First-principles data

r2SCAN+D3(BJ)-ATM+SOC predicts that AlK₂O₆Ta (P4/mmm, tetragonal) (P4/mmm chemical order, 67% hetero-pairs) has a V/N of 11.9 Å3/atom.
PET-OMat-S (machine-learned potential) predicts that VTaGe (I4/mmm) has a V/N of 16.5 Å3/atom.
DFT-r2SCAN gives Ti4Si2CN (P-3m1) a V/N of 12.5 Å3/atom.
DFT-PBEsol gives Ge₄Ni (P3₁21, trigonal) a V/N of 16.4 Å3/atom.
DFT-PBEsol predicts that Al₄CO₄ (Cmc2₁, orthorhombic) (ε_[100] = +0.5%, uniaxial) has a V/N of 12.5 Å3/atom. Measurements on unstrained Al4CO4 (Cmc21) find a volume of 12.46 Å³/atom (diffraction).
DFT-HSE06 predicts that AlNb₃Ni₂Ru₆ (Immm, orthorhombic) has a V/N of 14.0 Å3/atom.
DFT-PBEsol predicts that Zn3InAlSe6 (R3) has a V/N of 24.2 Å3/atom.
DFT-r2SCAN gives AsB₃InPSb₂ (I2₁2₁2₁, orthorhombic) a V/N of 18.7 Å3/atom.
AM05 gives Mg₁₄O₂₄Si₅ (Pbam, orthorhombic) (under biaxial strain of +1% in the (001) plane) a V/N of 10.1 Å3/atom. Experiment gives unstrained Mg14O24Si5 (Pbam) a volume of 9.72 Å³/atom (diffraction).
SevenNet-l3i5 (machine-learned potential) gives Ag₂Al₆CoRu (P3m1, trigonal) a V/N of 16.1 Å3/atom.
BEEF-vdW predicts that BiSe₃Te (P2₁/m, monoclinic) (under 0.5 GPa pressure) has a V/N of 32.9 Å3/atom.
DFT-PBEsol gives AlAuBaH₆ (F-43m, cubic) a V/N of 12.5 Å3/atom.
MACE-MPA-0 (machine-learned potential) predicts that Al₄Hf₄Ir₄Mn₂NiPt (I-42m, tetragonal) has a V/N of 15.4 Å3/atom.
DFT-r2SCAN gives PSiTe₂Y₄ (Imma, orthorhombic) a V/N of 26.8 Å3/atom.
DFT-r2SCAN predicts that H₃HgK (Pm-3m, cubic) has a V/N of 13.5 Å3/atom.
DFT-HSE06 predicts that PdPt₃Se₈ (R-3, rhombohedral) has a V/N of 19.7 Å3/atom.
AM05 gives Ir₈MnRe (P4/m, tetragonal) (parallel (FM) spin order) a V/N of 13.8 Å3/atom.
rVV10 gives NiO₂ (Fm-3m, cubic) a V/N of 8.9 Å3/atom.
PET-MAD-S 1.6 (machine-learned potential) gives CGeSiSn (I2₁2₁2₁, orthorhombic) (ε_[010] = -1%, uniaxial) a V/N of 17.8 Å3/atom.
DFT-PBEsol gives Pd8SbP2 (C2/m) (-0.75% biaxial strain in the (100) plane) a V/N of 14.9 Å3/atom.
DFT-PBEsol gives CSnY₂ (P6₃/mmc, hexagonal) (ε_[11-20] = -3.6%, uniaxial) a V/N of 21.4 Å3/atom.
DFT-PBEsol predicts that InAl2BN4 (P2/m) has a V/N of 9.2 Å3/atom.
SevenNet-0 (machine-learned potential) predicts that Cr₃Pd (Pm-3n, cubic) has a V/N of 12.8 Å3/atom.
DFT-HSE06 gives Be₂Cd₃Se₅ (Imm2, orthorhombic) a V/N of 23.5 Å3/atom.